Calculated properties

According to rVV10, C3H9ClSi in P21/m has a cell volume per atom of 10.6 Å3/atom. Measurements on C3H9ClSi (P21/m) find a volume of 11.72 Å³/atom (157 K, diffraction). According to r2SCAN, Nb4ZrB6 in Cmmm has a crystallographic density D_x of 7.182 g/cm^3, a ⟨d_NN⟩ of 2.122 Å, a lattice parameter a of 3.169 Å, a length of lattice vector b of 22.97 Å, a lattice parameter c of 3.351 Å and a ⟨d⟩ from the Zr site to its 12 NNs of 2.508 Å. At the rev-vdW-DF2 level, WSSe in P3m1 (P3m1 ordered phase, 33% dissimilar pairs) shows a cell volume per atom of 19.3 Å3/atom. According to PET-MAD-S 1.6 (machine-learned potential), InCu2Sc2 in P4/mbm has a cell volume per atom of 17.9 Å3/atom. At the EAM (force field) level, CuPd2Pt3 in P-3m1 (at a pressure of 3 GPa) shows a cell volume per atom of 14.0 Å3/atom. According to PBEsol, HgZrMg in P4/nmm (same cell size and shape as MgZrZn) has a K_0 of 111 GPa. According to PBEsol, cubic potassium niobium oxide has a cell volume per atom of 12.6 Å3/atom. Experimentally, KNbO3 (P4mm) has a volume of 12.98 Å³/atom (diffraction). At the HSE06 level, Ruddlesden-Popper ZrBa2O4 (shear strain of +3% between the [001] and [100] directions) (remark: doubtful: two programs disagree under PBEsol) shows a minimum distance from Ba to its nearest neighbors of 2.624 Å. According to r2SCAN, Pb3CdSe2Te2 in R3m has a cell volume per atom of 30.3 Å3/atom. According to PBEsol, VO in R-3m (started as R-3m) has a cell volume per atom of 8.6 Å3/atom. Experimentally, VO (Fm-3m) has a volume of 8.57 Å³/atom (diffraction). At the r2SCAN level, BiTaLi2O6 in R3 (shear strain of +1.5% between the [0001] and [11-20] directions) shows a ⟨d_NN⟩ of 1.972 Å, a minimum distance from Ta to its nearest neighbors of 1.943 Å and a maximum first-shell Ta–neighbour separation r_max of 2.045 Å. According to HSE06+D3(BJ), C12H12S4 in P21/c has a calculated band gap E_g of 2.37 eV.